Formula  Space group  System  Theory  Remark  Result  lab value
ULi2F8  No. 139  -  DFT (PBEsol)  without LO-TO splitting  top zone-centre optical mode 580 cm-1  -
FeIrScB2  No. 119  -  HSE06 hybrid DFT  -  net spin moment 0.50 μ_B/atom  -
Ga3Zn3Hf  No. 166  -1.5% isotropic strain within the (0001) plane  DFT (PBEsol)  -  N(E) within ~0.2 eV of EF 0.259 states/eV per atom; E_strained − E_unstrained 5.910 meV per atom; mean in-plane stress (negative in compression) -3.784 GPa  -
Zn4N2Se  Cmcm  -  PET-OMat-S (machine-learned potential)  -  minimum optical phonon frequency ω_min at the Γ point (imaginary modes negative) -140.0 cm-1  -
SrRaSTe  No. 8  -  HSE06 hybrid DFT  -  calculated bandgap energy 2.50 eV  -
ilmenite-type NbLiO3  -  +2.25% axial strain in the [1-100] direction  AM05  -  calculated bandgap energy 3.89 eV  unstrained NbLiO3 (trigonal, R3c): band gap = 4.0 eV
SiF4  C2/c  +2% biaxial strain in the (001) plane  HSE06+BSE  -  Eb^exc of the direct-exciton ground state 3.357 eV; energy of the first bright exciton 7.996 eV; n at 589 nm including e–h interaction 1.351  -
CdSe  No. 217  keeping the HgSe lattice  r2SCAN meta-GGA  -  median of the optical transition energies 4.980 eV  -
Zn6RuIrLa8  No. 65  at 1 GPa  DFT (PBEsol)  -  mean atomic volume 23.8 Å³/atom  -
TlK2PO4  No. 44  -  RS-DDH  -  strong-absorption onset (α = 10 μm⁻¹) 6.562 eV; reflectance R at λ = 589 nm 6.403 %; refractive index at a wavelength of 589 nm 1.678; extinction coefficient k at 589 nm 0.000; refractive index at a wavelength of 193 nm 2.162; extinction coefficient k at 193 nm 0.081  -
NiMo4Cr  No. 156  keeping the WMo4Ni lattice  DFT (PBEsol)  -  mean nearest-neighbour distance 2.705 Å; avg. NN distance at the Cr site (12 neighbors) 2.739 Å  -
VCaO2H  No. 123  -  HSE06 hybrid DFT  -  maximum site-projected spin moment 1.741 μ_B  -
bcc SF6  Im-3m  at 2 GPa  GW (G0W0@HSE06)  -  calculated minimum vertical band gap 13.34 eV  -
SnCdPb2Te4  No. 65  -  r2SCAN meta-GGA  -  lattice constant a 9.019 Å; length of lattice vector b 12.78 Å; lattice constant c 4.534 Å; density 7.348 g/cm^3; mean nearest-neighbour distance 3.165 Å  -
hexagonal NiMg2  No. 180  +1.5% shear deformation between [11-20] and [1-100]  MACE-MPA-0 (machine-learned potential)  -  E_strained − E_unstrained 0.380 meV per atom; τ 0.469 GPa  -
Sc3Au3S3Te2Se  No. 8  -  r2SCAN meta-GGA  -  ΔEf -1.07 eV/atom  -
IrGa6TeSe  No. 190  -  r2SCAN meta-GGA  -  N(E) within ~0.4 eV of EF 0.328 states/eV per atom  -
Na4TlCl5  No. 71  -  DFT-LDA  -  ΔEf -1.75 eV/atom  -
Nb2MgO6  No. 162  keeping the MgV2O6 lattice  r2SCAN+rVV10  -  calculated minimum vertical band gap 3.341 eV  unstrained Nb2MgO6 (Pbcn): optical gap = 4.2 eV (single crystal, 15 K, optical absorption edge)
murdochite-type MnMg6O8  -  -0.5% axial strain in the [001] direction  DFT (PBEsol)  -  mean atomic volume 9.7 Å³/atom  -
AlNi2Ca  No. 123  -  TM  doubtful: it includes the strain energy of another functional's geometry  ΔEf -0.18 eV/atom  -
AuSi4Sb2  No. 12  -1% isotropic strain within the (001) plane  HISS  -  mean atomic volume 21.0 Å³/atom  -
Pd2Si  No. 225  -  optB86b-vdW  -  mean atomic volume 15.4 Å³/atom  Pd2Si (P-62m): volume = 13.94 Å³/atom (diffraction)
Ni5Ti  No. 65  -0.75% isotropic strain within the (001) plane  DFT (PBEsol)  -  N(E) within ~0.2 eV of EF 1.022 states/eV per atom; E_strained − E_unstrained 1.011 meV per atom; mean in-plane stress (negative in compression) -2.057 GPa  -
Fe2Si  No. 164  +0.8% axial strain in the [0001] direction  LDA+SOC  -  N(E) within ~0.2 eV of EF 0.700 states/eV per atom; maximum site-projected spin moment 2.398 μ_B; maximum absolute local orbital moment 0.049 μ_B  -
NbRuFeIn  F-43m  -  HSE06 hybrid DFT  -  incompressibility 219 GPa  -
LuY2La3O9  No. 156  (10-10) plane strained biaxially by -2.25%, remaining dimensions unchanged  DFT (PBEsol)  -  E_strained − E_unstrained 14.54 meV per atom; mean in-plane stress (negative in compression) -7.155 GPa  -
GaFe2C  No. 194  -  optB88-vdW  not the ground state  calculated bandgap energy 0.00 eV  -
Cu5PdNi2  I4/mmm  -  HSE06 hybrid DFT  -  incompressibility 153 GPa  -
InYCl6  No. 12  -  r2SCAN+D3(BJ)  -  electron effective mass 1.02 m_0  -
Co3Fe2Mn3  No. 25  -  HSE06 hybrid DFT  -  net spin moment 1.43 μ_B/atom  -
Li4Sc4Te7Se  No. 160  -  PET-OMAD-S (machine-learned potential)  -  ΔEf -1.20 eV/atom  -